With rigid-ion Morse (force field), we obtain for MgTiO3 (Cmcm) (on the lattice of MgSiO3) a shear modulus (Hill average) of 111.8 GPa, a Young's modulus (Hill average) of 301.6 GPa, a Poisson's ratio (Hill average) of 0.348, a longitudinal speed of sound in a polycrystal of 10.23 km/s, a transverse speed of sound in a polycrystal of 4.937 km/s and an elastic Debye temperature of 803.4 K. In experiments on unstrained MgTiO3 (R-3), the Debye temperature is 687 K (from elastic constants, from the density and sound velocities measured by Liebermann). In experiments on unstrained MgTiO3 (ilmenite structure, R-3), the longitudinal speed of sound is 8.38 km/s (polycrystal) and the transverse speed of sound is 4.49 km/s (polycrystal).

With MACE-MPA-0 (machine-learned potential), we obtain for BaMn₂O₆Y (P4/mmm, #123) a shear modulus (Hill average) of 88.97 GPa, a Young's modulus (Hill average) of 224.6 GPa, an elastic constant C11 of 269.9 GPa, an elastic constant C12 of 119.9 GPa, an elastic constant C13 of 95.48 GPa and an elastic constant C33 of 257.1 GPa.

With DFT (LDA), we obtain for CdF₃Na (R3c, #161) (on the lattice of NaHgF3) (remark: doubtful: it relaxed to a cell whose proportions differ from the given one's by over 8%) a shear modulus (Hill average) of 19.25 GPa, a Young's modulus (Hill average) of 52.19 GPa, an elastic constant C11 of 113.5 GPa, an elastic constant C12 of 60.51 GPa and an elastic constant C13 of 44.87 GPa.

Calculations on AlSTe (P2₁/c, #14) with PET-OMAD-S (machine-learned potential) yield a shear modulus (Hill average) of 17.77 GPa, a Young's modulus (Hill average) of 47.74 GPa, a Poisson's ratio (Hill average) of 0.343, a longitudinal speed of sound in a polycrystal of 4.036 km/s, a transverse speed of sound in a polycrystal of 1.972 km/s and an elastic Debye temperature of 233.2 K.

Calculations on BaBi₂Ca₂OSr (I4mm, #107) with SevenNet-l3i5 (machine-learned potential) yield a shear modulus (Hill average) of 18.12 GPa, a Young's modulus (Hill average) of 46.82 GPa, an elastic constant C11 of 71.60 GPa, an elastic constant C12 of 36.72 GPa, an elastic constant C13 of 21.07 GPa and an elastic constant C33 of 48.51 GPa.

With SevenNet-l3i5 (machine-learned potential), we obtain for Ce₂Co₂GeH₂Ti (P4mm, #99) a shear modulus (Hill average) of 22.95 GPa, a Young's modulus (Hill average) of 62.72 GPa, an elastic constant C11 of 129.5 GPa, an elastic constant C12 of 62.49 GPa, an elastic constant C13 of 59.73 GPa and an elastic constant C33 of 92.45 GPa.

Calculations on CoNi₂RuSi₄ (P4mm, #99) with PET-OMat-S (machine-learned potential) yield a shear modulus (Hill average) of 66.92 GPa, a Young's modulus (Hill average) of 179.8 GPa, a Poisson's ratio (Hill average) of 0.344, a longitudinal speed of sound in a polycrystal of 6.449 km/s, a transverse speed of sound in a polycrystal of 3.148 km/s and an elastic Debye temperature of 460.1 K.

With r²SCAN+D3(BJ), we obtain for AlBr₂I (C2/m, #12) a shear modulus (Hill average) of 11.03 GPa, a Young's modulus (Hill average) of 27.80 GPa and a Poisson's ratio (Hill average) of 0.260.

With PET-MAD-S 1.6 (machine-learned potential), we obtain for CaK₂Se₄Sn (P2/m, #10) a shear modulus (Hill average) of 21.70 GPa, a Young's modulus (Hill average) of 53.81 GPa, a Poisson's ratio (Hill average) of 0.240, a longitudinal speed of sound in a polycrystal of 3.982 km/s, a transverse speed of sound in a polycrystal of 2.329 km/s and an elastic Debye temperature of 251.2 K.

Calculations on KBe2BO3Cl2 (R32) with SevenNet-l3i5 (machine-learned potential) yield a shear modulus (Hill average) of 30.05 GPa, a Young's modulus (Hill average) of 74.49 GPa, an elastic constant C11 of 156.9 GPa, an elastic constant C12 of 42.32 GPa, an elastic constant C13 of 17.37 GPa and an elastic constant C33 of 45.35 GPa.

With SevenNet-l3i5 (machine-learned potential), we obtain for Pd6IrPt (P4/mmm) a shear modulus (Hill average) of 65.11 GPa, a Young's modulus (Hill average) of 177.0 GPa, an elastic constant C11 of 258.2 GPa, an elastic constant C12 of 182.2 GPa, an elastic constant C13 of 185.7 GPa and an elastic constant C33 of 259.0 GPa.

With PET-MAD-S 1.6 (machine-learned potential), we obtain for Al₂Ge₄La₂Sr (P1, #1) (P1 order) a shear modulus (Hill average) of 29.51 GPa, a Young's modulus (Hill average) of 76.10 GPa, a highest zone-centre vibration of the computed cell of 305.1 cm⁻¹, an energy relative to the Cm order of -7.169 meV/atom, a Poisson's ratio (Hill average) of 0.289 and a longitudinal speed of sound in a polycrystal of 4.240 km/s.